Computed values

| Crystal | Symmetry | Case | measured | Method | Remark | Result |
|---|---|---|---|---|---|---|
| Bi4Ir6O19 (bismuth iridium oxide) | I23, No. 197 | - | - | DFT-r2SCAN | - | mean phonon frequency 338 1/cm; Debye temperature from the first moment of the phonon density of states 648 K; max. phononic bandgap width 127 1/cm; zero-point energy (ZPE) 62.8 meV atom⁻¹; specific heat c_v at 298 K 0.245 J/(g K) |
| antiperovskite Mn3PdN | - | - | - | DFT-r2SCAN | In frozen waves, with the same functional and other k-points, the mode nearest to the one at 573 cm⁻¹ lies at 549, so that frequency is doubtful | dν/dP of the highest-wavenumber mode 7.0 cm-1/GPa; mode Grüneisen parameter γ of the highest optical phonon 1.65; γ_min for phonon modes with ω ≥ 50 cm-1 0.93; K_0 136 GPa |
| ScV2O6 (scandium vanadium oxide) | Cm, No. 8 | - | - | r²SCAN+U and HSE06 | signs depend on the cell's orientation | e11 coefficient 0.54 C/m2; e12 coefficient -0.01 C/m2; e13 coefficient 0.11 C/m2; e15 coefficient 0.87 C/m2; e24 coefficient 1.19 C/m2; e26 coefficient 1.70 C/m2 |
| Ca2RhSbO6 | P21/c, No. 14 | at 300 kelvin | - | DFT-r2SCAN | - | cutoff frequency for 50% of the phonon heat transport 83 1/cm; cutoff frequency for 90% of the phonon heat transport 235 1/cm |
| Zr3SnO8 | P-43m | at 600 K | - | DFT-r2SCAN | - | cutoff frequency for 50% of the phonon heat transport 132 1/cm; cutoff frequency for 90% of the phonon heat transport 346 1/cm |
| SnSiS3 | P21/c, No. 14 | - | - | r²SCAN+rVV10 and r²SCAN | - | vibrational frequency with the highest IR intensity 439 1/cm; I_IR of the strongest band 508 km/mol; sum of IR intensities 2465 km/mol; maximum polar-mode LO frequency ω_LO 614 1/cm |
| Nb2Te3 (niobium telluride) | C2/m, No. 12 | at 600 kelvin | - | r²SCAN+rVV10 | - | frequency at which the normalised accumulated lattice thermal conductivity for 100 nm crystallites reaches 50% 47 1/cm; frequency at which the normalised accumulated lattice thermal conductivity for 100 nm crystallites reaches 90% 108 1/cm |
| Gd(IO3)3 | P21/c, No. 14 | - | - | DFT-HSE06 | - | electronic dielectric constant 3.49; index of refraction 1.87; optical anisotropy Δn 0.075; electronic zero-frequency reflectivity R(0) 0.092; optical polarizability 22.1 Å³ per formula unit |
| NiCr3S6 (nickel chromium sulfide) | R-3, No. 148 | at 300 kelvin | - | DFT-r2SCAN | - | median mean free path of heat carriers 33 nm; median group speed of heat-conducting phonon modes 3.1 km s⁻¹; median lifetime of heat-carrying phonons 10 ps |
| Gd7YO12 | I212121 | - | - | DFT-r2SCAN | - | square root of the per-axis mean-square displacement (MSD) of Gd at 298 K 0.065 Å; square root of the per-axis mean-square displacement (MSD) of Y at 298 K 0.064 Å; square root of the per-axis mean-square displacement (MSD) of O at 298 K 0.078 Å |
| GdY15O24 (gadolinium yttrium oxide) | C2, No. 5 | - | - | DFT-r2SCAN | without LO-TO splitting | highest Γ-point phonon frequency 591 1/cm |
| α-KHF2 | I4/mcm, No. 140 | - | highest zone-centre phonon = 1450 cm⁻¹ (infrared absorption between 90 and 293 K) | DFT-r2SCAN | without LO-TO splitting | highest Γ-point phonon frequency 1368 1/cm |
| Sr8Bi4OF2 | I4/mmm, No. 139 | - | - | r²SCAN+rVV10 | has imaginary modes | frequency of the most unstable phonon mode -67 1/cm; highest phonon frequency ω_max 401 1/cm; highest LO phonon frequency at Γ 325 1/cm |
| Li3Sr2NbN4 (lithium strontium niobium nitride) | Pnnm, No. 58 | - | - | DFT-r2SCAN | without LO-TO splitting | highest Γ-point phonon frequency 802 1/cm |
| BaGe4O9 | P321 | - | - | DFT-r2SCAN | signs depend on the cell's orientation | piezoelectric strain constant d11 -1.3 pC/N; piezoelectric strain constant d14 0.9 pC/N |
| Y4Te3Se2S2 | C2/m | electrons | - | r²SCAN+SOC | - | maximum PF/τ at 300 K 28 ×10¹⁰ W/(m K² s); maximum PF/τ at 600 K 51 ×10¹⁰ W/(m K² s); maximum PF/τ at 900 K 63 ×10¹⁰ W/(m K² s) |